DFT results

compound	space group	method	enthalpy of formation [eV atom⁻¹]	measured
Sc3TiRu4	Im-3m	r²SCAN	-0.63	-
RhBiTe	Pbca, #61	r2SCAN+rVV10	-0.43	-
SrSi$_{2}$	P$\bar{3}$m1, #164	r2SCAN+rVV10	-0.44	SrSi2 (I41/amd): formation enthalpy = -120.9 kJ/mol (298 K, Knudsen effusion mass spectrometry and weight loss)
Hg$_{2}$Er	P6/mmm, #191	r²SCAN	-0.46	-
PbPoO$_{3}$	R3c, #161	r2SCAN+rVV10	-1.17	-
InMoTe2Br	Pca21	r2SCAN+rVV10	-0.46	-
Hg$_{4}$As$_{6}$O$_{11}$	C2/c, #15	r2SCAN+rVV10	-1.01	-
Sr$_{4}$Ge$_{3}$N$_{2}$	P2$_{1}$/m, #11	r2SCAN+rVV10	-0.82	-
NaAgIn2Se4	R-3m	r²SCAN	-0.74	-
VMg$_{2}$N$_{2}$F	P6$_{3}$/mmc, #194	r²SCAN	-1.64	-
half-Heusler SnCuMg	-	r²SCAN	-0.19	-
SrC6F	P-3m1	r²SCAN	-0.80	-
Ti2NbWC4	P63/mmc	r²SCAN	-0.71	-
MoNbO$_{4}$	P2$_{1}$2$_{1}$2, #18	r2SCAN+U	-2.55	-
Si$_{11}$As$_{4}$	P$\bar{3}$m1, #164	r²SCAN	-0.04	-
Sr2MgTeO6	I4/m	r²SCAN	-2.55	-
BiKTeSe	R3m, #160	r2SCAN+rVV10	-0.82	-
MgTm$_{5}$CaS$_{8}$	P4$_{2}$/mmc, #131	r²SCAN	-2.25	-
W$_{3}$TaFe$_{2}$O$_{12}$	P$\bar{1}$, #2	r²SCAN	-2.13	-
Ag$_{3}$BO$_{3}$	R$\bar{3}$c, #167	HSE06	-0.94	-
Pb$_{3}$TlCa$_{4}$	Cmmm, #65	r²SCAN	-0.61	-
CeOCl2	P63/mmc	HSE06+D3	-2.66	-
CsYO2	P63/mmc	r2SCAN+rVV10	-2.97	-
Al$_{2}$AuHgMg$_{3}$LiO$_{8}$	P2/m, #10	r2SCAN+rVV10	-2.50	-
MgTl$_{2}$S$_{4}$	Fd$\bar{3}$m, #227	r2SCAN+rVV10	-0.56	-
LiSiC	P-3m1	r²SCAN	-0.14	-
Sc$_{2}$LaBaTlSe$_{2}$S$_{4}$	Cc, #9	r²SCAN	-2.02	-
PtIrW	Imm2, #44	r²SCAN	-0.29	-
Bi$_{4}$Cd	P2$_{1}$/c, #14	r2SCAN+rVV10	0.09	-
CsCo2P2	I4/mmm	r²SCAN	-0.57	-
PbAlAsO6	P312	r2SCAN+rVV10	-1.85	-
Ta$_{2}$ZrB$_{6}$	P6/mmm, #191	r²SCAN	-0.82	-